Calculated properties

RbLiBr2 (#71), at 1.5 GPa by TASK => calculated smallest direct gap 7.438 eV
K4Na2AsP (#187) by GGA-PBEsol (remark: without LO-TO splitting) => top optical phonon 171 cm⁻¹
PbS (R3m) by r²SCAN => volume 31.9 Å³ per atom [observed: PbS (Fm-3m): volume = 25.98 Å³/atom (200 K, diffraction)]
Mg2Zn2S3Te (#156) by mBEEF => calculated band gap 1.02 eV
VAlC2 (P3m1) by GGA-PBEsol => energy of formation 0.11 eV per atom
LiIrO2 (P-3m1) by LDA (remark: without LO-TO splitting) => top optical phonon 545 cm⁻¹
VPtAl2 (P4/mmm) by GGA-PBEsol => density of states within about 0.2 eV of the Fermi level 0.660 states/eV per atom, mean Fermi velocity 3.389 10⁵ m/s, shear modulus (Hill average) 83.01 GPa, Young's modulus (Hill average) 215.6 GPa, elastic constant C11 280.8 GPa, elastic constant C12 122.0 GPa
CoCN2 (cobalt cyanamide) (#194) by PBEsol+SOC => density of states within about 0.4 eV of the Fermi level 0.464 states/eV per atom
SrCd2Si2 (#139) by MACE-MPA-0 (machine-learned potential) => energy of formation -0.22 eV per atom
B3 magnesium selenide, +3% biaxial strain in the (001) plane by GGA-PBEsol => static permittivity 7.4
NiPtAl2 (#123), -0.8% uniaxial strain along [001] by SevenNet-l3i5 (machine-learned potential) (remark: doubtful: it relaxed to a cell whose proportions differ from the given one's by over 8%) => lowest optical phonon at the zone centre (negative if imaginary) 26.64 cm⁻¹
ThCr2Si2-type SrRh2As2, +3.6% uniaxial strain along [001], other dimensions held by GGA-PBEsol => lowest optical phonon at the zone centre (negative if imaginary) 87.88 cm⁻¹
TiVGe (#139) by GGA-PBEsol => elastic constant C33 325.2 GPa, elastic constant C44 85.44 GPa, Drude plasma energy (mean over directions) 3.784 eV, Drude plasma energy (in the basal plane) 3.977 eV, Drude plasma energy (along c) 3.363 eV, resistivity times mean free path, ρλ (mean over directions) 13.94 10⁻¹⁶ Ω m²
BeIn2SiN4 (I-42m) by GGA-PBEsol => lowest optical phonon at the zone centre (negative if imaginary) 153.2 cm⁻¹, mean electronic relative permittivity 6.327, mean lattice thermal conductivity at 300 K 26.87 W/(m K), lattice thermal conductivity across the c axis at 300 K 25.52 W/(m K), lattice thermal conductivity along the c axis at 300 K 29.59 W/(m K), mean lattice thermal conductivity at 300 K with a single isotope of each element 27.00 W/(m K)
GaBAs2 (R3m) by PET-OMat-S (machine-learned potential) => volume 18.7 Å³ per atom
Mo2CrMn3 (#166) by HSE (remark: without LO-TO splitting) => top optical phonon 298 cm⁻¹